DFT results

Compound, Symmetry, Case, Functional, Remark, Result, expt.
AlN, P-6m2, -, rev-vdW-DF2, -, lowest optical phonon at the zone centre (negative if imaginary) -257.0 cm⁻¹, -
La1 O6 Sc2 Y1, "R32, #155", -, MACE-MPA-0 (machine-learned potential), without LO-TO splitting, highest zone-center phonon 664 cm⁻¹, -
Ge1 Pd1 Pt1 Si1, "P2_1/m, #11", cell parameters taken from PtNiGeSi, PBE, -, mean distance to the nearest neighbour 2.422 Å; mean distance from the Pd site to its 8 nearest neighbours 2.572 Å, -
TaMoSe4, -, "sheet, -2.4% biaxial strain in its plane", SevenNet-l3i5 (machine-learned potential), -, "energy relative to the unstrained cell 15.02 meV/atom; mean in-plane stress, positive in tension -3.078 N/m", -
Cu1 Mo1 Ti1, "F-43m, #216", cell parameters taken from TiMoAl, r2SCAN, -, magnetic moment 1.00 μB per atom, -
C3 Ge3 Pb2 Si4, "P3m1, #156", under 0.5 GPa, rev-vdW-DF2, -, lattice constant a 3.410 Å; lattice constant c 21.30 Å; density 6.041 g/cm³; mean distance to the nearest neighbour 2.150 Å; shortest distance from Ge to its first shell of neighbours 2.294 Å; longest distance from Ge to its first shell of neighbours 2.794 Å, -
ordered ZrS0.5Se1.5, -, two-dimensional structure, r2SCAN, -, ionization energy 5.92 eV, -
CdI2-type MgI2, -, "(0001) biaxial strain, ε = -1.6%", r2SCAN+D3(BJ), -, strain normal to the (0001) plane 0.861 %, -
LuYIn4Ga2, Pmm2, -, vdW-DF-C09, -, formation energy -0.45 eV per atom, -
MnTe, P63/mmc, -2% uniaxial strain along [11-20], HSEsol, not the ground state, magnetic moment 2.31 μB per atom, -
rock-salt NbC, "Fm-3m, #225", under 4.5 GPa, PBEsol, -, volume 10.8 Å³ per atom, NbC (Fm-3m) at ambient pressure: volume = 11.16 Å³/atom (diffraction)
rock-salt BaO, Fm-3m, -, LDA, -, volume 20.4 Å³ per atom, -
GaAlO3, R-3, R-3 order with 38% unlike pairs, SevenNet-0 (machine-learned potential), -, formation energy -2.45 eV per atom, -
ZrTiSi4, F222, -, vdW-DF2, -, volume 16.7 Å³ per atom, -
Ba2 O6 Pb1 Sn1, "P4/mmm, #123", -, PBEsol, -, volume 14.9 Å³ per atom, -
vacancy-ordered double perovskite Cs2PtCl6, "Fm-3m, #225", -, PBEsol, -, volume 29.4 Å³ per atom, volume = 29.41 Å³/atom (diffraction)
As1 Ga7 P6, "Imm2, #44", under uniaxial strain of -1% in the [100] direction, PBE, -, "hole mass (harmonic mean over directions) 0.201 m_e; energy relative to the unstrained cell 0.945 meV/atom; uniaxial stress, positive in tension -1.316 GPa", -
Sr2VSnS6, P-3m1, -, PBEsol, -, density of states within about 0.2 eV of the Fermi level 0.353 states/eV per atom; spin polarisation near the Fermi level 94.06 %; largest spin moment on one atom 1.042 μB, -
Ba2IrO4, I4/mmm, -1.5% uniaxial strain along [100], LDA, -, volume 14.5 Å³ per atom, -
GaB2N2As, P3m1, -, LDA, -, density of states within about 0.2 eV of the Fermi level 0.034 states/eV per atom, -
ScBiAl2O6, R3, -, PBEsol, -, electron effective mass 0.58 electron masses, -
Fe1 Ni1 Pd1 Pt1, "Pmmm, #47", "+2% uniaxial deformation along [010], cell otherwise fixed", WC, -, density of states within about 0.2 eV of the Fermi level 0.867 states/eV per atom; mean Fermi velocity 3.109 10⁵ m/s; spin polarisation near the Fermi level -53.63 %; largest spin moment on one atom 3.177 μB, -
Gd1 La1 Pd4, "F-43m, #216", "(001) biaxial strain, ε = +2%", r2SCAN, -, magnetic moment 1.19 μB per atom, -
Ag1 As1 Cl1 In1, "P3m1, #156", -, HSE06@PBE, -, computed smallest direct gap 1.020 eV, -
ordered BaHf0.5Zr0.5O3, "Fm-3m, #225", under uniaxial strain of +3% in the [110] direction, RPBE, -, computed smallest direct gap 3.111 eV, -
ordered Ba0.5Ca0.5TiO3, "Imm2, #44", "(100) biaxial strain, ε = -1%", rigid-ion Morse (force field), doubtful, "energy relative to the unstrained cell 2.745 meV/atom; mean in-plane stress, positive in tension -3.656 GPa", -
Co1 Ni1 O2, "P2/m, #10", "(010) biaxial strain, ε = -3%", PBE, -, volume 9.1 Å³ per atom, -
Ge2 Ru3 Si2 Zr1, "Pm, #6", -, TPSS, -, density of states within about 0.2 eV of the Fermi level 0.458 states/eV per atom, -
A15 V3As, Pm-3n, +0.5% biaxial strain in the (110) plane, r2SCAN, without LO-TO splitting, highest zone-center phonon 319 cm⁻¹, -
Ge1 O2, "P-3m1, #164", -, PBE+D3, doubtful: it includes the strain energy of another functional's geometry, formation energy -1.56 eV per atom, Ge1 O2 (phase not stated): formation enthalpy = -580 kJ/mol (298 K)
Sr3Hf2SnO9, P4/mmm, -, PBEsol, -, computed smallest direct gap 3.368 eV, -
Ga2 Ge2 Te5, "P-3m1, #164", "(0001) biaxial strain, ε = -1%", rev-vdW-DF2, -, "mean in-plane stress, positive in tension -0.809 GPa", -